{"formula": "LuWO4", "sg": "Cmmm", "xc": "hybrid DFT (HSE06)", "remark": "without LO-TO splitting", "highest phonon wavenumber at q = 0 (without LO–TO splitting) [cm⁻¹]": 832}
{"formula": "tetragonal Sn₃Se₂", "sg": "#139", "xc": "r2SCAN+rVV10", "calculated density [g cm⁻³]": 6.307, "mean nearest-neighbour (NN) spacing [Å]": 2.939, "unit-cell parameter a [Å]": 4.069, "c [Å]": 16.35, "average first-shell bond length around the Sn site [Å]": 3.341}
{"formula": "rhombohedral NaIrF₆", "sg": "#148", "xc": "DFT (r2SCAN)", "net magnetic moment μ [μB/atom]": 0.25}
{"formula": "cubic Y₂ZnIn", "sg": "#225", "case": "+0.5% biaxial strain in the (110) plane", "xc": "DFT (r2SCAN)", "softest optical mode frequency at q = 0 (negative if unstable) [cm⁻¹]": 107.3}
{"formula": "tetragonal V₂MoCu", "sg": "#123", "xc": "DFT (r2SCAN)", "calculated density [g cm⁻³]": 8.092, "mean nearest-neighbour (NN) spacing [Å]": 2.598, "unit-cell parameter a [Å]": 4.095, "c [Å]": 3.199, "⟨d⟩ from the Cu site to its 8 NNs [Å]": 2.598}
{"formula": "BeZnTeS", "sg": "Pm", "xc": "SG4", "remark": "doubtful", "average ε∞": 7.298, "n∞ (orientational average)": 2.701}
{"formula": "CsAgPbF6", "sg": "P312", "xc": "DFT (r2SCAN)", "total (electronic + ionic) dielectric constant": 6.3}
{"formula": "tetragonal CaMgSi₂N₄", "sg": "#82", "xc": "DFT-PBEsol", "incompressibility [GPa]": 146}
{"formula": "rhombohedral Al₅N₃P₂", "sg": "#166", "xc": "DFT-PBEsol", "volume per atom [Å³/atom]": 10.9}
{"formula": "rhombohedral KBe₂BO₃F₂", "sg": "#155", "xc": "DFT-PBEsol", "softest optical mode frequency at q = 0 (negative if unstable) [cm⁻¹]": 76.68, "average ε∞": 2.219, "n∞ (orientational average)": 1.490, "optical anisotropy Δn (ne − no)": -0.091, "observed": "refractive index 1.401 (single crystal, at 589.3 nm, along c), size of the birefringence 0.0848 (single crystal, at 546 nm)"}
{"formula": "rhombohedral Cd₃ZnSe₄", "sg": "#160", "case": "on the lattice of Cd3ZnS4", "xc": "DD-RSH-CAM", "calculated bandgap energy [eV]": 2.46}
{"formula": "2H-WSe₂", "xc": "r2SCAN+D3(BJ)", "volume per atom [Å³/atom]": 20.5, "observed": "volume 20.15 Å³/atom (diffraction)"}